Formula	Space group	measured	Functional	Remark	ΔEf [eV/atom]
NaLiCuAs (sodium lithium copper arsenide)	Ama2	-	PET-MAD-S 1.6 (machine-learned potential)	-	-0.5
PtCu3	I4/mmm	PtCu3 (Pm-3m): formation enthalpy = -43.19 kJ/mol (powder, direct synthesis calorimetry)	r²SCAN+SOC	-	-0.1
ordered Ga0.125Al0.875Sb	Pmm2	-	DFT-r2SCAN	-	-0.3
double perovskite Sr2CrNbO6	-	-	DFT-r2SCAN	not the ground state	-3.1
Y3Sn7	Cmmm	-	r²SCAN+rVV10	-	-0.6
Cs2HfCl4Br2	C2/m	-	r²SCAN+SOC	doubtful: it includes the strain energy of another functional's geometry	-2.2
Mn-Pt-Cu compound MnPtCu2	I4/mmm	-	r²SCAN+rVV10	doubtful: it includes the strain energy of another functional's geometry	-0.3
YTiGe (yttrium titanium germanide)	I4/mmm	-	DFT (LDA)	doubtful: it includes the strain energy of another functional's geometry	-0.7
Cu3NiTe2Se2	Cmm2	-	AM05	-	0.1
MnCuFeGe3	Imma	-	PET-OMat-S (machine-learned potential)	-	0.0
CaCu2O2 (calcium copper oxide)	I41/amd	-	MACE-MPA-0 (machine-learned potential)	-	-1.5
ordered Sr0.25Ca0.75ZrO3	P-42m	-	MACE-MPA-0+D3(BJ) (machine-learned potential)	-	-3.4
HfTi2Te5Se	Cc	-	MACE-MPA-0 (machine-learned potential)	doubtful: it includes the strain energy of another functional's geometry	-0.8
Lu-Cu-Al compound LuCuAl	P-62m	-	BEEF-vdW	doubtful: it includes the strain energy of another functional's geometry	-0.4
Ta4MoS10 (tantalum molybdenum sulfide)	R3m	-	DFT-r2SCAN	doubtful: it includes the strain energy of another functional's geometry	-1.2
Sc-Ir-Ga compound ScIrGa2	P21/m	-	PET-OMAD-S (machine-learned potential)	-	-0.7
Co3Ag2	P3m1	-	DFT-HSE06	doubtful: it includes the strain energy of another functional's geometry	0.1
Fe2Co3Ge (iron cobalt germanide)	P-3m1	-	DFT-HSE06	doubtful: it includes the strain energy of another functional's geometry	-0.4
Pt-Au-Ag compound PtAuAg2	P-6m2	-	DFT-r2SCAN	-	-0.1
Sc6S5 (scandium sulfide)	C2/m	-	DFT-HSE06	doubtful: it includes the strain energy of another functional's geometry	-1.9
CoNi4Cu5	C2/m	-	DFT-r2SCAN	-	0.1
Ge2SnSi3C6	P1	-	DFT-PBEsol	-	0.5
AgTlGeF6	P312	-	DFT-HSE06	-	-2.2
SrZn3	C2/m	-	DFT-r2SCAN	-	-0.2